Computed values

compound & space group & system & theory & remark & result & measured \\
\hline
GeBrI & P3m1 & sheet, 3 layers thick & rev-vdW-DF2 & - & mean distance to the nearest neighbour 2.899 Å; height between the outermost atoms 16.62 Å; mean spacing of the layers 6.618 Å & - \\
pyrite-type nickel disulfide & Pa$\bar{3}$ & Ni-site Co, 1-in-8 replacement & revTPSS & - & density of states within about 0.4 eV of the Fermi level 0.722 states/eV per atom & - \\
LiNbO$_3$ (lithium niobate) & - & (10-11) film, thickness ≈ 9 Å, Se substituted for the outermost O & HSE06@PBE & - & ionization energy 7.25 eV & - \\
Sc6TiAlN8 & Fm-3m & - & DFT-PBEsol & - & density 4.490 g/cm³; mean distance to the nearest neighbour 2.193 Å; lattice constant a 8.774 Å; mean distance from Al to its 6 nearest neighbours 2.193 Å; mean distance from Ti to its 6 nearest neighbours 2.194 Å & - \\
B20 manganese monosilicide & - & - & DFT-PBEsol & - & magnetic moment 0.41 μB per atom & saturation moment per atom = 0.2 μB (B20, spontaneous moment per Mn; helimagnetic in zero field) \\
NbTaLi$_2$O$_6$ & R3 & Li-site Pb (site 1 of 2), 1-in-8 replacement & DFT-PBEsol & - & lattice constant a 5.283 Å; lattice constant c 13.76 Å; mean distance from the doped site to its 6 nearest neighbours 2.501 Å; change in volume per atom 5.676 % & - \\
θ-alumina & C2/m & (100) slab, 5.7 Å thick layer & rigid-ion Morse (force field) & - & surface energy 1.70 J/m² & Al2O3 (phase not stated): mean surface energy = 0.905 J/m² (polycrystal) \\
NbAlTe$_4$ & P2/m & sheet, 1-layer-thick film & PBE+D3(BJ) & doubtful & density of states within about 0.2 eV of the Fermi level 0.370 states/eV per atom & - \\
Al$_2$GaAs$_3$ & Immm & - & DFT-PBEsol & - & lattice constant a 3.747 Å; lattice constant b 5.263 Å; lattice constant c 11.21 Å & - \\
Ga6AsP2Sb3 & P31m & (10-10) surface, 6.2 Å film & DFT-r2SCAN & - & calculated smallest direct gap 1.167 eV & - \\
Cd$_4$SeTe$_3$ & P3m1 & Te-site Sb (site 2 of 3), Sb doping level: 16.7% & DFT-PBE & - & lattice constant a 4.570 Å; lattice constant c 15.29 Å; mean distance from the doped site to its 4 nearest neighbours 2.872 Å; change in volume per atom -0.496 % & - \\
InCdScO$_4$ & R3m & (11$\bar{2}$0) slab, 5.1 Å thick layer & DFT-PBE & doubtful: it includes the strain energy of another functional's geometry & surface energy 1.10 J/m² & - \\
SnSi$_5$ & P3m1 & Si-site Mg (site 2 of 5), 1-in-20 replacement & MACE-MPA-0 (machine-learned potential) & - & substitution energy 0.90 eV & - \\
SnCuAg$_2$ & P2$_1$/m & (010) slab, 6.8 Å thick layer & DFT-PBEsol & - & mean distance to the nearest neighbour 2.730 Å; distance between the film's outermost nuclei 4.973 Å; shortest distance between two atoms 2.646 Å & - \\
Ga$_2$In$_2$PSbAs$_2$ & C2 & - & PET-MAD-S 1.6+D3(BJ) (machine-learned potential) & - & longitudinal speed of sound in a polycrystal 4.360 km/s; transverse speed of sound in a polycrystal 2.453 km/s; elastic Debye temperature 275.1 K & - \\
Ga2AlN2P & P3m1 & Ge substituting for Ga (next to 4 N), 6.25% Ge & DFT-PBE & - & density of states within about 0.4 eV of the Fermi level 0.085 states/eV per atom & - \\
vacancy-ordered double perovskite Rb2PtBr6 & Fm-3m & neutral Br interstitial, 36-atom cell, from the pure elements & DFT-PBE & - & formation energy 1.07 eV & - \\
tetragonal tungsten trioxide & P4/ncc & neutral missing O atom (next to 1 W), supercell of 32 atoms, under tungsten-rich conditions & DFT-r2SCAN & - & formation energy 0.57 eV & - \\
rhombohedral aluminum carbide & - & (10$\bar{1}$1) slab, 8.7 Å thick layer & DFT-PBEsol & - & ionization energy 4.23 eV & - \\
alpha-tin monoxide & P4/nmm & - & r2SCAN+D3(BJ) & doubtful: it includes the strain energy of another functional's geometry & formation energy -1.47 eV per atom & formation enthalpy = -280.7 kJ/mol, or -1.455 eV/atom (298 K) \\
cubic Ag2O & Pn-3m & - & PET-OMAD-S (machine-learned potential) & - & volume 17.4 Å³ per atom & volume = 17.98 Å³/atom (diffraction) \\
GeBiSbTe4 & R3m, #160 & 2D sheet, 2 monolayers & LAK & doubtful & ionization energy 5.05 eV & - \\
Si$_3$GeO$_8$ & C2 & neutral missing Si atom (site 2 of 2), 24-site supercell, all Δμ = 0 relative to the elemental phases & RPBE & doubtful: it includes the strain energy of another functional's geometry & formation energy 14.86 eV & - \\
AlTaO$_4$ (aluminum tantalate) & I4$_1$md & (110) slab, 6.9 Å thick layer & DFT-PBE & - & surface energy 1.04 J/m² & - \\